First-principles data

In experiments on RbCl (Fm-3m), the volume is 35.60 Å³/atom (diffraction). According to LDA, B1 rubidium chloride has a V/N of 32 Å^3/atom.

As measured, SrAu5 (P6/mmm) has a volume of 21.10 Å³/atom (diffraction). According to SCAN, SrAu5 in P6/mmm has a V/N of 21 Å^3/atom.

According to PBE+D3(BJ), SSnTe in No. 11 (+3% biaxial strain in the (010) plane) has a V/N of 28 Å^3/atom.

At the MACE-MPA-0+D3(BJ) (machine-learned potential) level, tetragonal Ruddlesden-Popper Sr3Hf2O7 in I4/mmm shows a V/N of 15 Å^3/atom.

As measured, SnO2 (P42/mnm) has a volume of 11.92 Å³/atom (diffraction). According to PBE, cassiterite (tin dioxide) has a V/N of 13 Å^3/atom.

Experiment gives Li2AuSn (F-43m) at ambient pressure a volume of 16.68 Å³/atom (diffraction). According to PBEsol+D3(BJ), Li2AuSn in F-43m (at 3 GPa) has a V/N of 15 Å^3/atom.

When LaGaO3 (Pnma) is measured, the volume is 11.74 Å³/atom (diffraction). At the vdW-DF-cx level, lanthanum gallate (LaGaO3) in No. 74 shows a V/N of 12 Å^3/atom.

As measured, unstrained BN (P63/mmc) has a volume of 9.04 Å³/atom (diffraction). According to rev-vdW-DF2, h-boron nitride (+2.4% uniaxial strain along [11-20]) has a V/N of 9 Å^3/atom.

According to SevenNet-l3i5 (machine-learned potential), hexagonal MnNiGe in P63/mmc (-1% biaxial strain in the (0001) plane) has a V/N of 12 Å^3/atom.

When unstrained ZnGeN2 (Pna21) is measured, the volume is 11.40 Å³/atom (diffraction). According to MACE-MPA-0+D3(BJ) (machine-learned potential), zinc germanium nitride (ZnGeN2) in No. 160 (-1% uniaxial strain along [0001]) has a V/N of 12 Å^3/atom.

At the PBEsol level, C2Sn in No. 164 shows a V/N of 13 Å^3/atom.

According to CHGNet 0.3.0 (machine-learned potential), NiAlF5 in C2/m (-0.8% biaxial strain in the (001) plane) has a V/N of 12 Å^3/atom.

Experiment gives unstrained BaTiO3 (Pm-3m) a volume of 12.89 Å³/atom (diffraction). According to PBE, cubic barium titanate in No. 221 (+2% uniaxial strain along [111]) has a V/N of 13 Å^3/atom.

At the MACE-MPA-0 (machine-learned potential) level, ordered W0.5Mo0.5O3 in No. 99 (+1.6% uniaxial strain along [100]) shows a V/N of 15 Å^3/atom.

According to PET-OMAD-S (machine-learned potential), ordered Mg0.5Zn0.5WO4 in No. 3 (+1% uniaxial strain along [001]) has a V/N of 11 Å^3/atom.

At the GFN1-xTB (tight binding) level, AlAs2B3N2 in No. 160 shows a V/N of 11 Å^3/atom.

In experiments on unstrained ClO4PSn2 (Ama2), the volume is 17.37 Å³/atom (diffraction). According to PBEsol, ClO4PSn2 in No. 40 (+1.6% biaxial strain in the (001) plane) has a V/N of 18 Å^3/atom.

At the PBE level, Co2PrZn2 in No. 63 shows a V/N of 17 Å^3/atom.

At the PBE level, Li3Zn in I4/mmm shows a V/N of 17 Å^3/atom.

At the PET-OMat-S (machine-learned potential) level, AsClCuIn in No. 24 (+1% biaxial strain in the (100) plane) shows a V/N of 26 Å^3/atom.

At the LDA level, CSi2Sn3 in No. 119 shows a V/N of 22 Å^3/atom.

At the PET-OMat-S (machine-learned potential) level, ordered BaZr0.5Ti0.5O3 in No. 123 (+0.75% biaxial strain in the (001) plane) shows a V/N of 14 Å^3/atom.

According to PBEsol, Pb3S4Zn in No. 166 (at 6 GPa) has a V/N of 21 Å^3/atom.

At the PBEsol level, CGe3Si8 in No. 8 (-1.5% uniaxial strain along [100]) shows a V/N of 20 Å^3/atom.

According to rev-vdW-DF2, SnGe4SSe4 in C2/m (+0.5% biaxial strain in the (001) plane) has a V/N of 24 Å^3/atom.

According to PBEsol, ordered HgS0.5Se0.5 in No. 160 (remark: doubtful) has a V/N of 27 Å^3/atom.

At the MACE-MPA-0 (machine-learned potential) level, ordered In0.75Ga0.25AlO3 in No. 146 (at 10 GPa) shows a V/N of 10 Å^3/atom.

According to PBEsol, PbSn in P3m1 has a V/N of 31 Å^3/atom.

At the PET-MAD-S 1.6 (machine-learned potential) level, TaNbSi2 in R-3m shows a V/N of 17 Å^3/atom.

According to PBE, HfWSiPd in Pmmm has a V/N of 16 Å^3/atom.

In experiments on unstrained PbF2 (Pnma), the volume is 15.91 Å³/atom (diffraction). At the PBEsol level, alpha-PbF2 in Pnma (+3.6% biaxial strain in the (001) plane) shows a V/N of 16 Å^3/atom.

In the lab, La3Sn (Pm-3m) shows a volume of 33.65 Å³/atom (diffraction). According to PBE, La3Sn in No. 221 has a V/N of 32 Å^3/atom.